Computed values

When cubic LiAuSb (lithium gold antimonide) in F-43m, #216 is calculated with DFT-r2SCAN, the phonon-limited resistivity at 300 K is 12.5 μΩ cm. When monoclinic Sb3AsO6 in P2_1, #4 is calculated with r2SCAN+rVV10 with the gap of HSE06, with independent particles, the film's extinction coefficient k at 193 nm is 1.27 and the film's refractive index n at 193 nm is 2.26. We ran r2SCAN, for the best-conducting or the mean polarisation on tetragonal Sc11TiO16 (scandium titanium oxide) in I4/mmm, #139 and found that its energy of the lowest plasmon for the best-conducting or the mean polarisation is 2.21 eV. When Hg2SiP2S in I-4m2 is calculated with DFT-r2SCAN, the bulk modulus is 72 GPa. When monoclinic aluminum phosphate in P2_1, #4 is calculated with r2SCAN+rVV10, the volume is 14.6 Å³/atom. Experiment gives AlPO4 (P3121) a volume of 12.86 Å³/atom (diffraction). When rhombohedral CsFeF6 (cesium iron fluoride) in R-3, #148 is calculated with r2SCAN+U (remark: the magnetic order is undecided), the largest atomic moment is 2.51 μB, the magnetisation is 0.00 T and the lead of parallel spins over the best other order is 0.0 meV per magnetic atom. We ran DFT-HSE06 on gamma-glycine (C2H5O2N) and found that its calculated band gap is 6.87 eV. Experiment gives it an optical gap of 4.86 eV (UV-vis transmission). We ran DFT-r2SCAN on the (105) surface of LiMg2Ga4 in I4/mmm and found that its work function is 3.99 eV. When hexagonal titanium nitride in P6_3/mmc, #194 is calculated with DFT-r2SCAN, the density is 5.35 g/cm³, the energy above competing phases is 70 meV/atom, the cohesive energy is 6.60 eV/atom and the states at Fermi level is 0.38 per eV per atom. When TiN (Fm-3m) is measured, the density is 5.43 g/cm³ (theoretical density). When TiN (cubic, Fm-3m) is measured, the cohesive energy is 6.63 eV per atom (atomization energy from thermochemical data at 298 K). When hexagonal Ta4CN3 in P-6m2, #187 is calculated with DFT-r2SCAN, the phonon-limited resistivity at 300 K along the best direction in r2SCAN is 19.54 μΩ cm, the ratio of the highest to the lowest resistivity by direction in r2SCAN is 2.56, the phonon-limited resistivity at 77 K by Ziman's formula in r2SCAN is 2.22 μΩ cm, the rise of the phonon-limited resistivity with temperature at 300 K in r2SCAN is 0.449 % per K, the Drude lifetime of the electrons at 300 K in r2SCAN is 13.2 fs and the plasma energy in r2SCAN is 3.89 eV. We ran DFT-r2SCAN on rhombohedral TlBiZr2Se6 (thallium bismuth zirconium selenide) in R-3, #148 and found that its shear modulus is 14 GPa and its Young's modulus is 34 GPa. When rhombohedral ScBN2 in R-3m, #166 is calculated with DFT-HSE06, the volume is 11.7 Å³/atom. We ran DFT-r2SCAN on trigonal NaHo2Te3 (sodium holmium telluride) in P3m1, #156 and found that its bulk modulus is 40 GPa. When rhombohedral Mn3FeSi4 (manganese iron silicide) in R3, #146 is calculated with DFT-r2SCAN, the energy of formation is -0.32 eV/atom. When the (001) surface of La2Mg in I4/mmm is calculated with DFT-r2SCAN, the work function is 2.63 eV. When orthorhombic Pa2BeB10 (protactinium beryllium boride) in Pbam, #55 is calculated with DFT-r2SCAN, the energy of formation is -0.53 eV/atom. We ran HSE06, intrinsic part, bands filled at 300 K on orthorhombic Ir-Zn-Sn compound Ir2ZnSn2 in Pmmn, #59 and found that its spin Hall conductivity in HSE06 is 526 ħ/e S/cm and its spin Hall conductivity in HSE06 with the spin along its own flow is 87 ħ/e S/cm. When trigonal BaCu2SiTe4 in P3_121, #152 is calculated with r2SCAN+rVV10, the energy of formation is -0.60 eV/atom. When tetragonal Fe-Al compound Fe2Al in I4/mmm, #139 is calculated with DFT-r2SCAN, the shear modulus is 72 GPa and the Young's modulus is 187 GPa. When monoclinic Na2Pt2Ge (sodium platinum germanide) in C2/c, #15 is calculated with vdW-DF3-opt2, the density is 8.22 g/cm³, the energy above competing phases is 2 meV/atom and the states at Fermi level is 0.25 per eV per atom. When tetragonal InIrS3 (indium iridium sulfide) in I4_1/amd, #141 (temperature: 300) is calculated with Boltzmann equation in r2SCAN+rVV10, the mean lattice thermal conductivity in r2SCAN with dispersion forces at 300 K is 8 W/(m K), the lattice thermal conductivity in its worst direction at 300 K by the Boltzmann equation in r2SCAN is 5.95 W/(m K), the ratio of the best direction's lattice thermal conductivity to the worst's at 300 K by the Boltzmann equation in r2SCAN is 1.53, the mean width of the phonons, as a share of their frequency, at 300 K by the Boltzmann equation in r2SCAN is 0.81 % and the share of the lattice thermal conductivity that is tunnelling between modes at 300 K by the Boltzmann equation in r2SCAN is 3.28 %. We ran DFT-HSE06 on rhombohedral HgAsP in R3m, #160 and found that its calculated band gap is 0.87 eV. When orthorhombic Sc3P2S in Immm, #71 is calculated with DFT-r2SCAN, the net moment is 0.00 μB/atom. When tetragonal La-Ag-Cd compound LaAg4Cd7 in I4_1/a, #88 is calculated with DFT-r2SCAN, the bulk modulus is 73 GPa.